Within LDA, a tetragonal Rb4IrO4(100) slab (I4/m, #87) (d_slab = 16.3 Å) (remark: not the ground state) is found to have a conduction band minimum below the vacuum level of 1.0 eV.
Calcium-site cadmium (Cd_Ca) in rhombohedral CaMgY2Au4 (R-3m, #166) (1 out of 4) was studied in PET-OMat-S (machine-learned potential), where its substitution energy E_sub equals 0.4 eV.
a tetragonal WRh2Cu(100) slab (I4/mmm, #139) (d_slab = 7.7 Å) was studied in r2SCAN, where its nearest-neighbor distance averaged over all atoms equals 2.567 Å, its extent of the slab's atomic coordinates along the surface normal equals 5.859 Å and its smallest interatomic separation equals 2.515 Å.
W5Sn (Cmmm) was studied in PBEsol, where its atomic volume equals 16 Å^3/atom.
Platinum-site iridium (Ir_Pt) (11-fold site) in trigonal diplatinum silicide (P31m, #157) (1 out of 18) was studied in PBEsol, where its a-axis lattice constant equals 6.491 Å, its lattice parameter c equals 3.562 Å, its average distance from the dopant site to its 11 nearest neighbors equals 2.702 Å and its per-atom volume change ΔV/V_0 equals 0.054 %.
Within EAM (force field), rhombohedral TaMo6 (R-3, #148) is found to have a VRH shear modulus G of 115.8 GPa, a VRH Young's modulus of 302.0 GPa, an elastic constant C11 of 407.4 GPa, an elastic constant C12 of 176.8 GPa, an elastic constant C13 of 182.5 GPa and an elastic constant C33 of 408.9 GPa.
Within HSE06, orthorhombic Rb2SnAs2 (Ibam, #72) is found to have an a-axis lattice constant of 7.539 Å, a lattice constant b of 14.10 Å and a lattice parameter c of 6.982 Å. As measured, it has a = 7.454, b = 13.974, c = 6.942 Å (diffraction, on the paper's own axes).
Within r2SCAN, Sb substituting for P (3-fold site) in BaP3 (C2/m) (1 in 24) is found to have an a-axis lattice constant of 11.84 Å, a lattice constant b of 7.739 Å, a lattice parameter c of 4.820 Å, an average distance from the dopant site to its 3 nearest neighbors of 2.501 Å and a per-atom volume change ΔV/V_0 of 1.903 %.
a monoclinic PtAg2(100) slab (P2/m, #10) (d_slab = 6.9 Å) was studied in PBEsol, where its surface energy γ equals 1.2 J/m^2.
a tetragonal potassium manganese chloride(100) slab (P4/mbm, #127) (d_slab = 3.4 Å) was studied in PBEsol+DMFT (remark: not the ground state), where its theoretical energy gap equals 4.2 eV.
Within r2SCAN, monoclinic NaRuO3 (C2/m, #12) is found to have a mean nearest-neighbour (NN) distance of sodium for a coordination number of 6 of 2.329 Å.
an orthorhombic Ca2ZrO4(100) slab (Pbam, #55) (d_slab = 14.2 Å) was studied in r2SCAN+D3(BJ)-ATM, where its E_vac − E_VBM equals 5.9 eV.
a tetragonal HfCoSi(100) slab (I4/mmm, #139) (d_slab = 5.5 Å) was studied in MACE-MPA-0 (machine-learned potential), where its surface energy γ equals 2.3 J/m^2.
Within r2SCAN, Al substituting for Ta in TaB2 (P-3m1) (1 in 18) is found to have an average DOS within approximately ±0.4 eV of the Fermi level of 0.303 states/eV per atom.
Within r2SCAN, a hexagonal YHfPt4Ga2(11-20) slab (P-6m2, #187) (d_slab = 6.4 Å) is found to have a nearest-neighbor distance averaged over all atoms of 2.619 Å, an extent of the slab's atomic coordinates along the surface normal of 4.403 Å and a smallest interatomic separation of 2.534 Å.
Within SevenNet-0+D3(BJ) (machine-learned potential), neutral titanium on the strontium site (Ti_Sr) in cubic strontium titanate (Pm-3m, #221) (pure-element reservoirs, 40-atom supercell) (remark: doubtful: the cell's symmetry or starting geometry may have kept it from a lower structure) is found to have a formation energy of 4.9 eV.